ZrS2 (space group P21/c, No. 14) by PBEsol -> a 6.045 Å, unit cell dimension b 6.342 Å, unit-cell parameter c 6.303 Å, ρ_calc 4.327 g/cc, average nearest-neighbor distance 2.520 Å, conventional unit cell angle β 99.32 ° [experiment: ZrS2 (hexagonal, P-3m1): density 3.82 g/cm³ (theoretical density)]
AlGaInAs3 (space group Imm2, No. 44) by r2SCAN+D3(BJ) -> V/N 24 A^3/atom
monoclinic Ga2O3 by HSE06@PBE -> calculated energy band gap 3.6 eV [experiment: band gap 4.85 eV (β)]
InN, C_N center, 1 out of 18 by PBE -> ΔE_sub 2.9 eV
Bi2Sb2SeTe5, sheet by r2SCAN+D4 -> CBM depth below vacuum 4.4 eV
Nb3B2 (space group P4/mbm) by PBEsol -> mean density of states in a window of roughly ±0.4 eV centred on EF 0.313 states/eV per atom
ZnCuS2(11-20) surface (space group P3m1, No. 156), thickness t = 5.5 Å by PET-OMat-S (machine-learned potential) -> surface energy γ 0.4 J/m^2
VHfO4 (space group Pmn21, No. 31), Hf_V× center, 24-site supercell by mBJ -> total spin moment ms of the cell 3 Bohr magnetons, maximum local spin moment 0.911 Bohr magnetons
Ba2ZrSnO6 (space group P4/mmm), neutral Ba vacancy, 30-atom cell by PBE0 -> calculated energy gap between occupied and unoccupied states 0.000 eV
CsCl-type AgLi(110) surface, thickness t = 4.4 Å by r2SCAN -> mean density of states in a window of roughly ±0.2 eV centred on EF 0.300 states/eV per atom
ζ′-SnAu5 (space group R32, No. 155), In_Sn center, 1 out of 4 by PBE (remark: doubtful) -> mean density of states in a window of roughly ±0.4 eV centred on EF 0.284 states/eV per atom
Sn3Pb5Se8 (space group P2/m, No. 10), V_Se× center (site 3 of 5), 32-site supercell by LAK (remark: doubtful) -> total spin moment ms of the cell 0.500 Bohr magnetons, maximum local spin moment 0.049 Bohr magnetons
Bi2O2Se (space group I4/mmm), (101) surface, 11.2 Å film by PBE -> average nearest-neighbor distance 2.364 Å, height difference between the highest and lowest nuclei in the film 9.778 Å, separation of the closest pair of atoms 2.180 Å
ZnTe (space group P63mc), (10-10) surface, 5.0 Å film by PBE+D4 -> ionisation energy 4.1 eV [experiment: ZnTe (F-43m): ionisation energy 5.79 eV]
Al2CaC2(110) surface (space group P2/m, No. 10), thickness t = 7.5 Å by RPBE (remark: doubtful: it includes the strain energy of another functional's geometry) -> surface energy γ 0.5 J/m^2
4H-SnS2 (space group P63mc), sheet, 4 layers by r2SCAN+rVV10 -> CBM depth below vacuum 5.4 eV [experiment: SnS2 (P-3m1): electron affinity 4.16 eV (single crystal, 300 K, slight surface contamination, possible band bending, XPS and IPES)]
BaPbTi2O6 (space group Imm2) by PBE -> heat of formation -2.7 eV/atom
LiNbO2 (space group P63/mmc), (11-20) surface, 4.4 Å film by PBE -> average nearest-neighbor distance 1.940 Å, height difference between the highest and lowest nuclei in the film 2.948 Å, separation of the closest pair of atoms 1.909 Å
lautite (CuAsS) (space group Pnma), Zn substituting for Cu, 25% Zn by r2SCAN -> mean density of states in a window of roughly ±0.4 eV centred on EF 0.102 states/eV per atom
MoSSe (space group P-6m2), P substituting for S, 12.5% P by GFN1-xTB (tight binding) (remark: doubtful: it relaxed to a cell whose proportions differ from the given one's by over 8%) -> calculated largest spacing between adjacent energy levels near the Fermi level 0.649 eV, calculated energy gap between occupied and unoccupied states 0.000 eV [experiment: MoSSe (P3m1): optical gap 1.78 eV (film, 1 layer, 0 K, photoluminescence of the neutral exciton)]
TiHf3O8 (space group Fmm2, No. 42), Ta_Hf center (8-fold site), 1 out of 6 by PBE -> calculated largest spacing between adjacent energy levels near the Fermi level 3.183 eV, calculated energy gap between occupied and unoccupied states 0.000 eV
Zn4HgSe3Te2 (space group R3m, No. 160) by PET-OMAD-S (machine-learned potential) -> V/N 26 A^3/atom
AlIn5N6 (space group P31m, No. 157) by PBEsol -> V/N 15 A^3/atom
ZrSSe (space group P3m1, No. 156), V_S× center (site 1 of 3), 36-atom cell, chemical potentials of the pure elements by MACE-MPA-0 (machine-learned potential) (remark: doubtful: it includes the strain energy of another functional's geometry) -> formation energy E_f 2.7 eV
TiHfO4(010) surface (space group Pc, No. 7), thickness t = 14.8 Å by r2SCAN -> ionisation energy 7.6 eV
Li2NaPb (space group Fm-3m) by r2SCAN (remark: doubtful) -> mean density of states in a window of roughly ±0.4 eV centred on EF 0.395 states/eV per atom
AuScGe(11-20) surface (space group P63mc, No. 186), thickness t = 6.5 Å by r2SCAN+SOC (remark: doubtful: it includes the strain energy of another functional's geometry) -> surface energy γ 1.5 J/m^2
Sn2PbAu2Mg (space group R3m, No. 160), In_Pb center, 1 out of 4 by PBE -> mean density of states in a window of roughly ±0.4 eV centred on EF 0.378 states/eV per atom
Ti2NCl (space group P-6m2, No. 187), C_N center, 1 out of 9 by PBE -> ΔE_sub 1.6 eV
Co3CrS4Br4, sheet by PBE -> vacuum work function 5.7 eV
Ni3S4 (space group Fd-3m), neutral Ni vacancy (6-fold site), 28-atom cell, Ni-rich by PET-OMat-S (machine-learned potential) -> formation energy E_f 2.7 eV
CoFe, (010) film, about 12 Å thick ({110} on the underlying cubic axes), with Mo for the outermost Fe by PBEsol -> average nearest-neighbor distance 2.405 Å, separation of the outermost nuclei along the surface normal 10.29 Å, substituent–host NN distance in the slab 2.422 Å